Calculated properties

At the PET-OMat-S (machine-learned potential) level, SrCa2F6 [P-31m] (+1.6% biaxial strain in the (0001) plane) shows a volume of 17.6 Å³/atom.
At the PET-OMAD-S+D3(BJ) (machine-learned potential) level, gallium(I) bromide [#12] shows a volume of 29.3 Å³/atom.
According to DFT-PBEsol, scheelite-type calcium molybdate (+0.5% biaxial strain in the (110) plane) has a volume of 12.8 Å³/atom. Experimentally, unstrained CaMoO4 (I41/a) has a volume of 12.98 Å³/atom (diffraction).
At the DFT-r2SCAN level, Pb3Sn2Se2Te3 [#160] shows a volume of 31.6 Å³/atom.
At the DFT-r2SCAN level, HfTaNi4Si4 [#65] (at 5 GPa) shows a volume of 12.7 Å³/atom.
At the rMS-RPBEl level, VRh4 [#87] shows a volume of 13.6 Å³/atom.
According to rVV10, hafnium disulfide [#186] has a volume of 23.0 Å³/atom.
According to rVV10, K2ThBr6 [P-31m] (+2% uniaxial strain along [11-20]) has a volume of 39.1 Å³/atom.
At the HSE06+D3(BJ) level, PNO2Br6 [C2/m] shows a volume of 25.0 Å³/atom.
According to PET-OMAD-S (machine-learned potential), AgGa3As2Se2 [#115] has a volume of 23.5 Å³/atom.
At the DFT-PBEsol level, Mg2Cd3Se5 [#119] shows a volume of 27.4 Å³/atom.
According to rev-vdW-DF2, PtSnTe3S [P3m1] (+0.5% uniaxial strain along [11-20]) has a volume of 26.8 Å³/atom.
According to DFT-r2SCAN, SrAl2H2 [#164] has a volume of 16.9 Å³/atom. In experiments on it, the volume is 16.75 Å³/atom (diffraction).
At the DFT-PBEsol level, HfZrN2O [#107] (at 9 GPa) shows a volume of 16.5 Å³/atom.
At the EAM (force field) level, gamma-TiCu [#129] (+3% biaxial strain in the (110) plane) shows a volume of 15.4 Å³/atom. In experiments on unstrained TiCu (P4/nmm), the volume is 14.22 Å³/atom (diffraction).
According to SOGGA, In5As3O3 [#25] has a volume of 25.1 Å³/atom.